DFT results

GeSiO4 (C2) by LAK (remark: doubtful: it includes the strain energy of another functional's geometry) => energy of formation -2.40 eV/atom
TaWMoN3 (Pmn21), neutral Mo vacancy, cell size N_atoms = 24 by DFT-PBEsol => mean outward shift of the defect site's first shell of neighbours 0.033 Å, largest shift of a host atom 0.084 Å
NbWMo2S8 (Pmm2), neutral antisite W on the Mo sublattice (site 2 of 2), 24-atom cell, μi = μi(pure element) by rev-vdW-DF2 => defect formation energy 0.21 eV
NbWS2Te2 (Pm) by PBE+D3(BJ) => calculated band gap 0.00 eV
WMoS2Se2 (P3m1), neutral antisite Mo on the W sublattice, cell size N_atoms = 24 by HSE06@PBE => calculated widest gap near the Fermi level 1.203 eV, calculated gap between filled and empty levels 1.203 eV; vs measured: WMoS2Se2 (alloy, P63/mmc): optical gap = 1.74 eV (nanostructure, UV-Vis absorbance)
CoNiSi4 (R-3m), (11-20) surface, 5.7 Å film by DFT-PBE => mean distance to the nearest neighbour 2.319 Å, distance between the film's outermost nuclei 3.878 Å, shortest distance between two atoms 2.301 Å
CoPt (Pmma), (001) facet, 18.2 Å thick film by AM05 => net moment 1.16 μB/atom
InAlGaSbAs2 (C2) by PET-OMAD-S+D3(BJ) (machine-learned potential) => energy of formation -0.15 eV/atom
Mg2OsH6 (Fm-3m), Na substituting for Mg, 1/8 substitution by DFT-HSE06 => calculated widest gap near the Fermi level 3.972 eV, calculated gap between filled and empty levels 0.000 eV, net spin moment of the cell 1 μB, largest spin moment on one atom 0.256 μB
rhombohedral cesium germanium iodide, neutral Ge vacancy, 45-atom cell, μi = μi(pure element) by DFT-r2SCAN => defect formation energy 1.17 eV
InGaO3 (R3c) by DFT (LDA) (remark: doubtful: it includes the strain energy of another functional's geometry) => energy of mixing from Ga2O3 and In2O3 in the R-3c structure 19.41 meV/atom
Fe3Co4Ni5 (Pm) by LAK => density of states within about 0.4 eV of the Fermi level 0.595 states/eV per atom, spin polarisation near the Fermi level -58.22 %, largest spin moment on one atom 3.052 μB